Simulation summary

argutite (GeO2), (101) surface plane, slab thickness = 9.7 Å by PBEsol+D3(BJ) -> electron affinity (EA) 5.7 eV
NaCl-type YbS (001) surface, slab thickness = 14.1 Å by r2SCAN (remark: 4f levels left out) -> electron affinity (EA) 2.5 eV
AgInTe2 (I-42d), (110) surface, 9.0 Å film by PBE -> electron affinity (EA) 3.9 eV
PbSnSTe (R3m), (11-20) surface, 6.5 Å film by PBEsol -> electron affinity (EA) 4.1 eV
CaCl2, (111) film, thickness ~8 Å, Br replacing the outermost Cl atoms by PBE+D3 -> electron affinity (EA) 2.4 eV
vacancy-ordered double perovskite Cs2PbCl6 (111) surface (Fm-3m), slab thickness = 12.5 Å by HSE06@PBE -> electron affinity (EA) 5.3 eV
PbCO3, (010) film, slab thickness of about 8 Å by WC -> electron affinity (EA) 3.3 eV
GaP, (110) film, thickness ~12 Å, Sb replacing the outermost P atoms by PW91 -> electron affinity (EA) 3.7 eV
rutile TiO2 (100) surface, slab thickness = 6.9 Å by PBEsol -> electron affinity (EA) 5.7 eV [experiment: TiO2 (rutile, P42/mnm): electron affinity = 4 eV]
tetragonal ZrO2 (100) surface, slab thickness = 7.2 Å by PBE0@PBE -> electron affinity (EA) 1.4 eV [experiment: ZrO2 (phase not stated): electron affinity = 2.07 eV]
InSe (R3m), sheet, 2-layer by LDA -> electron affinity (EA) 5.0 eV [experiment: InSe (layered, R3m): electron affinity = 4.45 eV (few layers)]
Li2SnN2 (10-11) surface (P-3m1), slab thickness = 7.5 Å by PBE+D3(BJ) -> electron affinity (EA) 2.2 eV
Ga5P4As (010) surface (Cm), slab thickness = 3.9 Å by PBE -> electron affinity (EA) 3.7 eV
lautite (CuAsS) (Pnma), (010) surface plane, slab thickness = 5.6 Å by PBE+D3(BJ) -> electron affinity (EA) 4.0 eV
TiSiC2 (11-20) surface (P3m1), slab thickness = 8.1 Å by PBEsol -> electron affinity (EA) 3.4 eV
ScAlO3 perovskite (Pnma), (001) surface, 4.9 Å film by PBE -> electron affinity (EA) 2.9 eV